Computed values

As measured, Tl2SnS3 (C2/m) has a volume of 27.15 Å³/atom (diffraction). Within r²SCAN, Tl2SnS3 in C2/m is found to have an atomic volume of 28.3 A^3/atom.

In the lab, Cs2SO4 (Pnma) shows a formation enthalpy of -339.38 kcal/mol (298 K). Within r²SCAN0, caesium sulphate in Pnma is found to have a formation energy per atom of -2.07 eV/atom.

Measurements on MnF2 (P42/mnm) find a longitudinal speed of sound of 5.738 km/s (rutile, 298 K, isotropic Hill average from single-crystal elastic constants, resonance), a transverse speed of sound of 2.804 km/s (rutile, 298 K, isotropic Hill average from single-crystal elastic constants, resonance) and a Debye temperature of 392.4 K (rutile, 293 K, from elastic constants, Hill average of single-crystal constants, pulse ultrasonic). rutile manganous fluoride in P42/mnm was studied in vdW-DF2, where its compressional wave velocity v_p equals 5.66 km/s, its transverse sound velocity v_t equals 2.64 km/s and its T_Debye equals 358 K.

Within r²SCAN with independent particles and r²SCAN's gap, calcium metaniobate in Pbcn (on the r2SCAN structure) is found to have a clamped-ion dielectric permittivity ε(∞) of 4.85.

Measurements on K2CuIn3Se6 (C2/c) find a volume of 28.88 Å³/atom (293 K, diffraction). Within vdW-DF3-opt2, K2CuIn3Se6 in C2/c is found to have an atomic volume of 29.2 A^3/atom.

Measurements on MgB4 (Pnma) find a formation enthalpy of -105.1 kJ/mol, or -0.2179 eV/atom (298 K). magnesium tetraboride in Pnma was studied in r²SCAN-L, where its formation energy per atom equals -0.16 eV/atom.

Rb5Li6B11O22 in C2 was studied in optB88-vdW, where its formation energy per atom equals -2.54 eV/atom.

Experiment gives Cs5P5Se12 (P-4) a = 13.968, c = 7.546 Å (292 K, diffraction). Within rev-vdW-DF2, Cs5P5Se12 in P-4 is found to have a lattice parameter a of 13.831 angstrom and a unit-cell parameter c of 7.542 angstrom.

In experiments on GdFeO3 (Pnma), the bulk modulus is 182.9 GPa (orthorhombic perovskite, single crystal, high-pressure single-crystal X-ray diffraction). Within GGA-PBE, GdFeO3 in Pnma is found to have a bulk modulus B_0 of 165 GPa.

Experimentally, CeRhIn5 (P4/mmm) has a = 4.653, c = 7.538 Å (tetragonal HoCoGa5 type, single crystal, powder x-ray diffraction). Within HSE, CeRhIn5 in P4/mmm is found to have a lattice parameter a of 4.673 angstrom and a unit-cell parameter c of 7.593 angstrom.

LuCd4O(BO3)3 in Cm was studied in vdW-DF-cx, where its formation energy per atom equals -2.09 eV/atom.

KTaO3 in Pm-3m was studied in PBE+D3, where its frequency of the highest optical mode at Γ with LO–TO splitting equals 782 cm⁻¹.

Within DFT-LDA, cuprous nitride in Pm-3m (remark: the highest polar mode's) is found to have a TO(Γ) frequency of 703 cm⁻¹.

In experiments on Ca(OH)2 (P-3m1), the cohesive energy is 2097.9 kJ/mol (298 K, standard enthalpy of atomisation). Within AFQMC, Ca(OH)2 in P-3m1 (on the r2SCAN+rVV10 structure) is found to have a binding energy per atom relative to free atoms of 4.46 eV/atom.

Within r²SCAN, Be2C in Fm-3m is found to have a calculated bandgap energy of 1.52 eV.

VCo3 in P63/mmc was studied in rev-vdW-DF2, where its V spin moment equals 0.00 μB and its Co spin moment equals 0.00 μB.

KAsSe2 in Cc was studied in HSE06+D3, where its calculated minimum vertical gap between the valence and conduction bands equals 2.38 eV.

Within vdW-DF3-opt2, orthopyroxene-type manganese metagermanate (remark: in its own antiferromagnetic order) is found to have a net spin moment of 0.00 Bohr magnetons per atom.

Experiment gives Cu2ZnSiS4 (Pmn21) a volume of 18.26 Å³/atom (296 K, diffraction). CZSiS in Pmn21 was studied in r²SCAN-L, where its atomic volume equals 18.0 A^3/atom.

In the lab, CdIn2Te4 (I-4) shows a = 6.205, c = 12.401 Å (X-ray diffraction). defect chalcopyrite CdIn2Te4 in I-4 was studied in PBE+D3, where its lattice parameter a equals 6.244 angstrom and its unit-cell parameter c equals 12.454 angstrom.

manganese tetraboride in P21/c was studied in r²SCANh, where its effective isotropic shear modulus μ equals 275 GPa, its aggregate Young's modulus equals 626 GPa, its effective isotropic Poisson ratio equals 0.135, its second-order elastic constant C11 equals 577 GPa, its second-order elastic constant C12 equals 80.6 GPa and its second-order elastic constant C13 equals 104 GPa.

In experiments on FeOCl (Pmmn), the band gap is 1.9 eV. iron(III) oxychloride in Pmmn (on the r2SCAN+U+rVV10 structure) was studied in PBE0, where its calculated bandgap energy equals 3.68 eV.

Measurements on CoPt3 (Pm-3m) find a = 3.831 Å (ordered Cu3Au type). L12-ordered CoPt3 was studied in r²SCANh, where its lattice parameter a equals 3.873 angstrom.

thulium orthoferrite in Pnma was studied in HSE06+D3 (remark: 4f levels left out), where its calculated bandgap energy equals 3.65 eV.

Measurements on InSb (F-43m) find a bulk modulus of 45.6 GPa (zincblende, ultrasonic). zinc-blende InSb in F-43m was studied in r²SCAN+D4, where its bulk modulus B_0 equals 45 GPa.

Within PBE+D3, holmium ferrite in Pnma is found to have a clamped-ion dielectric permittivity ε(∞) of 12.5.

Experimentally, TiC (Fm-3m) has a volume of 10.13 Å³/atom (diffraction). Within HSEsol, B1 titanium(IV) carbide is found to have an atomic volume of 9.8 A^3/atom.

Cu4O3 in I41/amd was studied in HSE (remark: in its own antiferromagnetic order), where its net spin moment equals 0.00 Bohr magnetons per atom.

When MnI2 (P-3m1) is measured, the ordered moment is 4.6 μB (trigonal, for Mn, 1.3 K). Within r²SCAN, CdI2-type manganese diiodide is found to have a Mn spin moment of 4.55 μB.

In the lab, ZnSiAs2 (I-42d) shows a refractive index of 3.19 (chalcopyrite, at 10600 nm). chalcopyrite zinc silicon diarsenide in I-42d was studied in GGA-PBEsol (remark: of the electrons alone, at long wavelengths), where its refractive index n equals 3.61 and its birefringence equals 0.0454.

BiMg2VO6 in Pnma was studied in r²SCANh, where its lattice parameter a equals 12.228 angstrom, its b-axis length equals 5.434 angstrom and its unit-cell parameter c equals 7.887 angstrom.

In the lab, TmIn3 (Pm-3m) shows a = 4.549 Å (diffraction). AuCu3-type TmIn3 was studied in HSEsol, where its lattice parameter a equals 4.533 angstrom.